Simulation summary

C4H16Cl4FeN2 (P2_1/c, No. 14), at 1 GPa by r2SCAN+D3(BJ) => net magnetic moment μ 0.15 μB per atom
Fe5Mn3 (I4/mmm, No. 139) by r2SCAN => v_t (polycrystal) 3.377 km s⁻¹, Debye temperature from elastic constants 490.9 K
NbSe2 (niobium diselenide) (Pa-3, No. 205) by GFN1-xTB (tight binding) => volume 19.3 Å³ per atom; vs experiment: NbSe2 (P-6m2): volume = 21.56 Å³/atom (diffraction)
CrAuTe4 (P2/m, No. 10) by MACE-MPA-0 (machine-learned potential) => volume 28.8 Å³ per atom
Sb4SeTe5 (Imm2), at 4.5 GPa by PBEsol+D3(BJ) => DOS within ~0.2 eV of E_F 0.621 states/eV per atom
VRu3 (Pm-3m) by optB88-vdW => second-order elastic constant C44 177.7 GPa, Poisson's ratio (Voigt–Reuss–Hill average) 0.294, longitudinal sound speed in the polycrystalline material 6.557 km s⁻¹, v_t (polycrystal) 3.541 km s⁻¹, Debye temperature from elastic constants 489.7 K
LaTaO4 (lanthanum tantalate) (Pbca, No. 61), +2.4% biaxial strain in the (001) plane by HSE06 => electron effective mass 0.73 m0
ordered PbMgS0.5Se1.5 (P4mm, No. 99), +3% biaxial strain in the (110) plane by M06-SX => calculated energy band gap 1.63 eV